First-principles data

Calculations on Pb2In2O5 (Ima2) with PBE+D3 yield a frequency of the lowest Γ-point optical mode (negative values denote imaginary frequencies) of 40.06 cm^-1.
Calculations on tetragonal hafnium germanate (HfGeO4) (I-4m2) (at 6 GPa) with DFT (PBEsol) (remark: doubtful) yield an a of 3.792 Å, a c-axis length of 10.03 Å and an average distance from the Hf site to its 6 nearest neighbors of 2.047 Å.
Calculations on C15 ZrMn2 (Fd-3m) with SevenNet-0 (machine-learned potential) yield a frequency of the lowest Γ-point optical mode (negative values denote imaginary frequencies) of 97.35 cm^-1.
Calculations on monoclinic Sc2AlN3 (C2/m) with DFT (PBEsol) yield a ρ of 4.268 g cm⁻³, a mean nearest-neighbour distance of 2.127 Å, an a of 13.50 Å, a cell parameter along the b axis of 3.072 Å, a c-axis length of 6.126 Å and a cell angle beta (conventional cell) of 103.3 deg.
Calculations on rhombohedral ZnSiSb2 (R3m) with PBE+D3(BJ) yield a N(E) within ~0.2 eV of EF of 0.205 states/eV per atom and an average Fermi velocity of 4.803 10⁵ m/s.
With DFT (PBEsol), we obtain for trigonal Rb4TiPtCl12 (P-3m1) a cell volume per atom of 27.0 A^3/atom.
With HSE06@PBE, we obtain for tetragonal hafnium oxide (+1.5% uniaxial strain along [100]) a calculated smallest valence-to-conduction band gap at the same k-point of 6.449 eV. Experimentally, unstrained HfO2 (monoclinic, P21/c) has a smallest direct gap of 5.61 eV (powder, 300 K, diffuse reflectance).
Calculations on monoclinic Ga2Al2N3Sb (Pm) with PBEsol+D3 yield a N(E) within ~0.2 eV of EF of 0.096 states/eV per atom.
With PBE0, we obtain for monoclinic Cs2BiSbTe4 (C2/m) a calculated bandgap of 1.88 eV.
Calculations on 6R-TaS2 (R3m) (started as R3m (form 2)) with optB88-vdW (remark: doubtful: it includes the strain energy of another functional's geometry) yield a ΔHf of -1.28 eV atom⁻¹. When TaS2 (phase not stated) is measured, the formation enthalpy is -84.6 kcal/mol (298 K).
Calculations on orthorhombic Na3AlSiSe (Ima2) with HSE06@PBE yield a calculated bandgap of 1.26 eV.
Calculations on orthorhombic TiAu (Pmma) (at 9 GPa) with DFT (PBEsol) yield a cell volume per atom of 15.4 A^3/atom. As measured, TiAu (Pm-3m) at ambient pressure has a volume of 17.23 Å³/atom (diffraction).
Calculations on orthorhombic Ga3As2Sb (Imm2) (+0.75% biaxial strain in the (001) plane) with DFT (PBEsol) yield a cell volume per atom of 24.7 A^3/atom.
Calculations on orthorhombic rubidium hydroxide (RbOH) (Cmcm) (+2% biaxial strain in the (001) plane, other dimensions held) with PBE0@PBE yield a calculated bandgap of 5.23 eV.
With DFT (PBE), we obtain for Cd3Mn2Te5 (R-3m) (spins ferromagnetic) a N(E) within ~0.4 eV of EF of 0.331 states/eV per atom, a spin polarization P close to the Fermi level of 22.49 % and a largest local magnetic moment (spin contribution) of 4.464 μ_B.
With DFT-LDA, we obtain for a sheet of carbon (C) (+0.5% biaxial strain in its plane) an electron work function of 4.68 eV.
With PET-OMat-S (machine-learned potential), we obtain for Pb3Si (P63mc) a shear modulus (VRH average) of 4.61 GPa, a Hill Young's modulus EH of 13.13 GPa, an elastic tensor component C11 of 33.26 GPa, an elastic tensor component C12 of 23.11 GPa, an elastic tensor component C13 of 32.17 GPa and an elastic tensor component C33 of 41.66 GPa.
With DFT (PBEsol), we obtain for cubic RuFeNiAl (F-43m) (remark: doubtful: it includes the strain energy of another functional's geometry) a ΔHf of -0.27 eV atom⁻¹.
Calculations on tetragonal PbSnO2 (P4mm) (+1% uniaxial strain along [110]) with HSE06@PBE yield a calculated smallest valence-to-conduction band gap at the same k-point of 2.478 eV.
Calculations on trigonal Hg2PCl (P3m1) (on the lattice of Cd2PCl) with PBE+D4 yield a frequency of the lowest Γ-point optical mode (negative values denote imaginary frequencies) of 13.06 cm^-1.
With DFT (PBE), we obtain for trigonal AuGaS2 (P3m1) a ΔHf of -0.23 eV atom⁻¹.
With HSE06 hybrid DFT, we obtain for monoclinic KFeTe2 (C2/c) (+3% biaxial strain in the (010) plane, other dimensions held) a net spin moment of 0.00 Bohr magnetons per atom.
Calculations on hexagonal cesium selenide (Cs2Se) (P63/mmc) (at 1 GPa) with DFT (PBE) yield an a of 5.981 Å, a c-axis length of 7.875 Å, a ρ of 4.693 g cm⁻³, a mean nearest-neighbour distance of 3.615 Å, a shortest center-to-vertex distance in the Se coordination polyhedron of 3.453 Å and a longest Se–neighbour distance in the first coordination sphere of 3.453 Å. In the lab, Cs2Se (phase not stated) at ambient pressure shows a density of 4.39 g/cm³ (pycnometric).
Calculations on orthorhombic FeCoPdNi (Pmmm) with PET-OMat-S (machine-learned potential) yield a frequency of the lowest Γ-point optical mode (negative values denote imaginary frequencies) of 136.6 cm^-1.